NaHgSe (C2/m), ε = +2% along [001], all other strain components zero
functional: B3PW91
calculated energy band gap: 2.35 eV

Hf5MoCo4 (P4/mmm)
functional: PBEsol+SOC
calculated energy band gap: 0.00 eV

ZnSnSe3 (R-3)
functional: hybrid DFT (HSE06)
remark: doubtful: it relaxed to a cell whose proportions differ from the given one's by over 8%
calculated energy band gap: 1.26 eV

AgZnGaSe3 (Cm), [010] axis strained uniaxially by +1.5%
functional: hybrid DFT (HSE06)
calculated energy band gap: 1.06 eV

NiMoF6 (R-3)
functional: evGW@r²SCAN
calculated energy band gap: 4.41 eV

Ti6CoPt (I4/mmm)
functional: DFT (PBEsol)
calculated energy band gap: 0.00 eV

K2SBr3Cl3 (Fmm2)
functional: DFT (r2SCAN)
calculated energy band gap: 1.76 eV

CoPtNiSi3 (Pmm2), biaxial ε∥ = -0.5%, (100) plane
functional: DFT (r2SCAN)
calculated energy band gap: 0.00 eV

CsLaCdTe3 (Cmcm)
functional: vdW-DF2
calculated energy band gap: 1.65 eV

Cs2InBr5 (P4/mmm), cell parameters taken from Cs2InCl5
functional: hybrid DFT (HSE06)
calculated energy band gap: 2.87 eV

CoRh6Pt (P4/mmm)
functional: BEEF-vdW
calculated energy band gap: 0.00 eV

Ta3Si5Ge (C2)
functional: DFT (LDA)
calculated energy band gap: 0.00 eV

C5H10N10O2 (P-1)
functional: DD-RSH-CAM
calculated energy band gap: 7.28 eV

YAgAl (P-6m2)
functional: N12
calculated energy band gap: 0.00 eV

ordered Mg0.25Hg0.5Zn0.25Te (R3m)
functional: hybrid DFT (HSE06)
calculated energy band gap: 0.00 eV

Mo2TiSe3Te3 (P3m1)
functional: rev-vdW-DF2
calculated energy band gap: 0.00 eV

C3Si2 (Imma)
functional: DFT (PBEsol)
calculated energy band gap: 0.00 eV

Mn2FeAs (F-43m), +3% biaxial strain parallel to (110), zero out-of-plane strain
functional: DFT (PBEsol)
remark: doubtful
calculated energy band gap: 0.00 eV

BaYAlO4 (I4mm), on the lattice of BaLaAlO4
functional: hybrid DFT (HSE06)
calculated energy band gap: 4.87 eV

ordered GaSe0.75S0.25 (Cm), ordered, space group Cm, 50% unlike pairs
functional: DD-r²SCANH
calculated energy band gap: 2.47 eV

PbSnO3 (R-3)
functional: DFT (r2SCAN)
calculated energy band gap: 3.58 eV
expt.: PbSnO3 (Fd-3m): band gap = 2.8 eV (powder, UV-vis diffuse reflectance)

As7PS12 (Pm), on the lattice of Sb7PS12
functional: r²SCAN+D3(BJ)
calculated energy band gap: 0.88 eV

BeCuGaS3 (Cc)
functional: hybrid DFT (HSE06)
calculated energy band gap: 2.98 eV

Na2BaSiSe4 (I-42m)
functional: hybrid DFT (HSE06)
calculated energy band gap: 3.22 eV